Simulation summary

| formula | symmetry | case | measured | functional | remark | result |
|---|---|---|---|---|---|---|
| MoW3S4Te4 | Pm | neutral interstitial hydrogen, 24-atom supercell | - | DFT (r2SCAN) | - | electronic DOS in a window of about ±0.4 eV centered on the Fermi energy 0.258 states/eV per atom |
| Nb2CN | Imm2 | substitutional boron impurity at the carbon site, dopant: B, 25% | - | DFT (r2SCAN) | - | electronic DOS in a window of about ±0.4 eV centered on the Fermi energy 0.564 states/eV per atom |
| Ge3Sn | P3m1 | As substituting for Ge (next to 1 Ge and 3 Sn), 1 in 27 | - | SCAN | - | electronic DOS in a window of about ±0.4 eV centered on the Fermi energy 0.142 states/eV per atom |
| Hf-Tl-Sn compound Hf4TlSn2 | Cmmm | - | - | DFT (LDA) | - | electronic DOS in a window of about ±0.4 eV centered on the Fermi energy 0.542 states/eV per atom |
| WMoRu6 | P-6m2 | Ag substituting for Ru (site 1 of 2), 16.7% Ag | - | DFT-PBEsol | - | electronic DOS in a window of about ±0.4 eV centered on the Fermi energy 0.764 states/eV per atom |
| TiGeSi | Fdd2 | Ga substituting for Si, 1 in 12 | - | DFT-PBEsol | - | electronic DOS in a window of about ±0.4 eV centered on the Fermi energy 0.383 states/eV per atom |
| Fe-Ru compound Fe7Ru | P-6m2 | neutral iron vacancy (site 3 of 3), 24-atom supercell | - | DFT-PBEsol | doubtful: the cells may be in different spin or electronic states, so their differences needn't come from the stated change | electronic DOS in a window of about ±0.4 eV centered on the Fermi energy 1.232 states/eV per atom |
| hafnium tantalum carbide (HfTa2C3) | P2/m | - | - | DFT (r2SCAN) | - | electronic DOS in a window of about ±0.4 eV centered on the Fermi energy 0.266 states/eV per atom |
| iridium platinum nickel silicide (IrPt2Ni5Si8) | Pm | neutral antisite platinum on the nickel sublattice (site 2 of 5), 32-atom supercell | - | DFT (LDA) | - | electronic DOS in a window of about ±0.4 eV centered on the Fermi energy 0.261 states/eV per atom |
| Hf2Al | I4/mcm | - | - | RPBE | - | electronic DOS in a window of about ±0.4 eV centered on the Fermi energy 0.976 states/eV per atom |
| TlGaSeTe | - | sheet | - | DFT-PBEsol | - | electronic DOS in a window of about ±0.4 eV centered on the Fermi energy 0.116 states/eV per atom |
| strontium aluminum silicide (SrAlSi) | P-6m2 | substitutional gallium impurity at the silicon site, substitution level 1/8 | - | SCAN | - | electronic DOS in a window of about ±0.4 eV centered on the Fermi energy 0.357 states/eV per atom |
| Fe-Pt-Ni compound Fe2PtNi9 | P4/mmm | substitutional copper impurity at the nickel site (site 1 of 4), dopant: Cu, 5.56% | - | PW91 | - | electronic DOS in a window of about ±0.4 eV centered on the Fermi energy 1.038 states/eV per atom; spin polarisation in the vicinity of the Fermi level -48.36 %; total spin magnetic moment of the cell 21.58 μB; maximum site-projected spin moment 2.830 μB |
| Ge3Si2C | P3m1 | As substituting for Ge (next to 3 Ge and 1 Si), 1 in 12 | - | PBEsol+D3(BJ) | - | electronic DOS in a window of about ±0.4 eV centered on the Fermi energy 0.137 states/eV per atom |
| Ag-Ga compound Ag3Ga | Pm-3m | substitutional silicon impurity at the gallium site, substitution level 1/8 | - | DFT-PBEsol | doubtful | electronic DOS in a window of about ±0.4 eV centered on the Fermi energy 0.340 states/eV per atom |
| hafnium tungsten carbide (Hf4WC5) | Immm | - | - | WC | - | electronic DOS in a window of about ±0.4 eV centered on the Fermi energy 0.262 states/eV per atom |
| SnGe6Si | P3m1 | Al substituting for Sn, 1 in 4 | - | GFN1-xTB (tight binding) | - | electronic DOS in a window of about ±0.4 eV centered on the Fermi energy 0.126 states/eV per atom |
| calcium aluminum germanide (CaAl2Ge2) | P-3m1 | substitutional gallium impurity at the aluminum site, substitution level 1/12 | - | DFT-PBE | - | electronic DOS in a window of about ±0.4 eV centered on the Fermi energy 0.131 states/eV per atom |
| Hf3Rh3Si2Ge | P-6 | - | - | DFT-PBE | - | electronic DOS in a window of about ±0.4 eV centered on the Fermi energy 0.598 states/eV per atom |
| Zr-Nb compound ZrNb2 | P-6m2 | - | - | LDA (VWN) | - | electronic DOS in a window of about ±0.4 eV centered on the Fermi energy 1.275 states/eV per atom |
| Au-Mn-Sn compound AuMnSn | F-43m | - | ordered moment 3.8 μB (for Mn) | DFT-PBEsol | - | electronic DOS in a window of about ±0.4 eV centered on the Fermi energy 0.285 states/eV per atom; spin polarisation in the vicinity of the Fermi level 40.58 %; maximum site-projected spin moment 3.823 μB |
| zirconium niobium nitride (ZrNbN2) | P-3m1 | substitutional selenium impurity at the nitrogen site (next to 6 Nb), substitution level 1/16 | - | DFT-PBE | - | electronic DOS in a window of about ±0.4 eV centered on the Fermi energy 0.330 states/eV per atom |
| TiPtS4 | P-3m1 | - | - | DFT (LDA) | - | electronic DOS in a window of about ±0.4 eV centered on the Fermi energy 0.232 states/eV per atom |
| SnGe5Si2 | P3m1 | substitutional arsenic impurity at the tin site, substitution level 1/4 | - | DFT-PBE | - | electronic DOS in a window of about ±0.4 eV centered on the Fermi energy 0.133 states/eV per atom |